According to PBE, CaCu3V4O12 (Im-3, No. 204) has a calculated density of 5.289 g cm⁻³, a mean NN distance of 1.970 Å, an a of 7.327 Å and an average nearest-neighbor distance at the 6-coordinate V site of 1.925 Å. As measured, it has a = 7.285 Å (diffraction).
At the PBEsol level, MoCo2 (Fd-3m, No. 227) (-0.75% uniaxial strain along [001]) shows a calculated density of 10.16 g cm⁻³, a mean NN distance of 2.438 Å, a shortest Mo–X distance (X in the first shell) of 2.698 Å, a longest Mo bond length in the first coordination shell of 2.832 Å and an average transverse strain of 0.230 %.
At the r²SCAN level, Ge2Sb2Te5 (Cm, No. 8) shows an E_form of 0.0 eV/atom. As measured, Ge2Sb2Te5 (layered tetradymite-like, P-3m1) has a formation enthalpy of -0.1107 eV/atom (298 K, silver-saturated, extrapolated from 455-505 K, EMF of galvanic cells).
At the HSE06 level, Sc4YInN6 (Pm) shows a calculated E_gap of 1.6 eV.
According to optB88-vdW, GaAl7As4Sb4 (Cm, No. 8) has a CBM effective mass of 0.12 mₑ.
At the r²SCAN level, rhombohedral Bi2Te3 (R-3m, No. 166) shows an a of 4.437 Å, a c-axis length of 29.70 Å, a calculated density of 7.879 g cm⁻³ and a mean NN distance of 3.137 Å. As measured, it has a = 4.383, c = 30.487 Å (293 K, maximum-melting composition, slightly Bi-rich) and a density of 7.5 g/cm³ (solid at its melting point).
At the PET-OMAD-S (machine-learned potential) level, Sn4S2TeSe (Pm, No. 6) (at 1.5 GPa) shows a mean atomic volume of 25 Å³/atom.
At the PBE level, Ta2Nb3C5 (R-3m) (-1% biaxial strain in the (0001) plane) shows a density of states within about 0.2 eV of the Fermi energy of 0.361 states/eV per atom, an energy difference ΔE with respect to the unstrained lattice of 4.444 meV/atom and an avg. in-plane stress (+ = tension) of -6.123 GPa.
At the BLYP level, BiAl3O6 (R3) shows a calculated E_gap of 2.6 eV.
At the r²SCAN level, TlBi (Pm-3m, No. 221) (at 1.5 GPa) shows a mean atomic volume of 30 Å³/atom.
According to PET-OMat-S (machine-learned potential), Fe3NiB2 (Fmm2, No. 42) (+1% biaxial strain in the (001) plane) has an energy difference ΔE with respect to the unstrained lattice of 2.276 meV/atom and an avg. in-plane stress (+ = tension) of 4.001 GPa.
According to LDA, Al3PAs2 (I-4m2, No. 119) (remark: without LO-TO splitting) has a maximum zone-center phonon frequency (no LO-TO splitting) of 433 cm⁻¹.
According to PBE, Y3NTe3 (P-62m) (remark: without LO-TO splitting) has a maximum zone-center phonon frequency (no LO-TO splitting) of 609 cm⁻¹.
According to GW (G₀W₀@PBE), GaAl2Sb3 (P3m1, No. 156) (at 2 GPa) has a calculated minimum direct band gap of 1.183 eV.
At the PBE level, a sheet of Ge2MoCrSe6 (remark: not the ground state) shows an electron affinity (EA) of 5.0 eV.
According to MS2, Sr2HfRuO6 (C2/m, No. 12) (remark: doubtful: it includes the strain energy of another functional's geometry) has an E_form of -2.8 eV/atom.
According to mBJ, HgF2 (P42/mnm, No. 136) has a calculated minimum direct band gap of 3.464 eV.
According to PBE, defect pyrochlore CsW2O6 (+2% biaxial strain in the (001) plane) has an energy difference ΔE with respect to the unstrained lattice of 8.259 meV/atom and an avg. in-plane stress (+ = tension) of 4.503 GPa.
At the PBE level, GeSc2S2Te2 (I-4m2, No. 119) shows an E_form of -1.0 eV/atom.
According to PBE0+D3(BJ), BaSrHfTiO6 (Pmmm, No. 47) (-2% uniaxial strain along [001]) has a calculated E_gap of 4.7 eV.
According to PBE+D3(BJ), SbTaAs2F2 (P-6m2, No. 187) has a calculated density of 7.726 g cm⁻³, a mean NN distance of 2.588 Å, an a of 3.069 Å, a c-axis length of 12.93 Å and an average nearest-neighbor distance at the 12-coordinate Ta site of 2.902 Å.
At the PET-OMat-S (machine-learned potential) level, TaAs (I41md, No. 109) shows a bulk modulus B of 175 GPa.
According to PBEsol, a sheet of BiAsN2F2 has an electron affinity (EA) of 3.6 eV.
According to bond-order (force field), ordered CdSe0.5Te0.5 (P3m1, No. 156) (at 2 GPa) (remark: without LO-TO splitting) has a maximum zone-center phonon frequency (no LO-TO splitting) of 225 cm⁻¹.